{"compound": "Cd5HgSe4Te2", "space_group": "No. 156", "method": "GGA-PBEsol", "volume [Å3/atom]": 30}
{"compound": "CsPbSb", "space_group": "No. 186", "method": "PET-MAD-S 1.6+D3(BJ) (machine-learned potential)", "volume [Å3/atom]": 43}
{"compound": "Ti6Mo2CuNi3", "space_group": "I4mm", "method": "EAM (force field)", "volume [Å3/atom]": 15}
{"compound": "CsRbK2CdAs2", "space_group": "R3m", "method": "r2SCAN meta-GGA", "volume [Å3/atom]": 42}
{"compound": "BaSr2Zn3O6", "space_group": "No. 5", "system": "P = 6 GPa", "method": "rigid-ion Morse (force field)", "volume [Å3/atom]": 15}
{"compound": "MoPt2Ni", "space_group": "No. 123", "method": "SevenNet-l3i5 (machine-learned potential)", "volume [Å3/atom]": 14}
{"compound": "LaInSeS", "space_group": "No. 6", "method": "HSE06 hybrid DFT", "volume [Å3/atom]": 25}
{"compound": "In5NP2As2", "space_group": "No. 160", "method": "MACE-MPA-0 (machine-learned potential)", "volume [Å3/atom]": 25}
{"compound": "Ba2CaB2Se5S", "space_group": "No. 1", "method": "SevenNet-l3i5+D3(BJ) (machine-learned potential)", "volume [Å3/atom]": 26}
{"compound": "BeHg3TeS3", "space_group": "No. 160", "method": "optB88-vdW", "volume [Å3/atom]": 25}
{"compound": "W2CSi", "space_group": "Pmm2", "method": "HSE12+SOC", "volume [Å3/atom]": 13}
{"compound": "Ga4NP2Bi", "space_group": "R3m", "method": "r2SCAN meta-GGA", "volume [Å3/atom]": 20}
{"compound": "BiMoN3", "space_group": "No. 63", "system": "-2% (001) biaxial strain", "method": "GGA-PBEsol", "volume [Å3/atom]": 14}
{"compound": "BeO", "space_group": "P42/mnm", "system": "+1.5% biaxial strain in the (110) plane", "measured": "unstrained BeO (P42/mnm): volume 6.97 Å³/atom (diffraction)", "method": "GGA-PBEsol", "volume [Å3/atom]": 7}
{"compound": "RhNiP", "space_group": "No. 129", "method": "GGA-PBEsol", "volume [Å3/atom]": 12}
{"compound": "Ir4Bi4SeS3", "space_group": "R3", "method": "HSE06 hybrid DFT", "volume [Å3/atom]": 20}
{"compound": "In2Al2N3P", "space_group": "No. 25", "method": "PET-OMAD-S (machine-learned potential)", "volume [Å3/atom]": 15}
{"compound": "ordered Hg0.2Cd0.8Se0.2Te0.8", "space_group": "No. 160", "system": "-0.75% (0001) biaxial strain", "method": "Stillinger-Weber (force field)", "volume [Å3/atom]": 32}
{"compound": "Ag3Zn", "space_group": "P63/mmc", "method": "GGA-PBEsol", "volume [Å3/atom]": 16}
{"compound": "Ga2AlInAs3Sb", "space_group": "Cm", "method": "MACE-MPA-0 (machine-learned potential)", "volume [Å3/atom]": 27}
{"compound": "ordered Cd0.5Hg0.25Zn0.25S", "space_group": "No. 25", "method": "OFR2", "volume [Å3/atom]": 24}
{"compound": "Mg4RhAg", "space_group": "No. 123", "method": "HSE06 hybrid DFT", "volume [Å3/atom]": 18}
{"compound": "Zr3Ir2NiZnAl2", "space_group": "Amm2", "method": "GGA-PBEsol", "volume [Å3/atom]": 16}
{"compound": "CsRbThGeS4", "space_group": "No. 10", "method": "r2SCAN meta-GGA", "volume [Å3/atom]": 29}